When zirconium titanium nitride (Zr2TiN3) (P2/m) is calculated with PBEsol, the theoretical density is 6.823 g/cm3, the ⟨dNN⟩ is 2.190 Å, the unit-cell edge length a is 5.454 Å, the cell length b is 3.153 Å, the unit-cell parameter c is 7.709 Å and the angle between the a and c axes of the conventional cell is 90.06 °.
When GaAlPAs (R3m) is calculated with r2SCAN, the V/N is 22 A^3/atom.
When lead zinc telluride (Pb2ZnTe3) (I4/mmm) (at 2 GPa) is calculated with TPSS (remark: doubtful), the electronic DOS in a window of about ±0.2 eV centered on the Fermi energy is 0.075 states/eV per atom.
When Ga2PSb (P-4m2) (ε_biax = +0.5% in the (001) plane) is calculated with PET-MAD-S 1.6 (machine-learned potential), the V/N is 24 A^3/atom.
When ruthenium nickel silicide (RuNiSi) (F-43m) is calculated with PBEsol, the V/N is 14 A^3/atom.
When α-bismuth triborate (ε_biax = +2.25% in the (100) plane) is calculated with PET-MAD-S 1.6 (machine-learned potential) (remark: doubtful: it relaxed to a cell whose proportions differ from the given one's by over 8%; without LO-TO splitting), the highest Γ-point phonon frequency is 1433 cm⁻¹. In experiments on unstrained BiB3O6 (C2), the highest zone-centre phonon is 1484 cm⁻¹ (single crystal, 300 K, polarized infrared reflectivity).
We ran BLYP+D3(BJ) on dibarium silicide (Fm-3m) and found that its electron effective mass m* is 0.89 m_e.
When potassium mercury titanium telluride (K2HgTiTe4) (I-42m) (ε_biax = -1.5% in the (001) plane) is calculated with PBE (remark: without LO-TO splitting), the highest Γ-point phonon frequency is 253 cm⁻¹.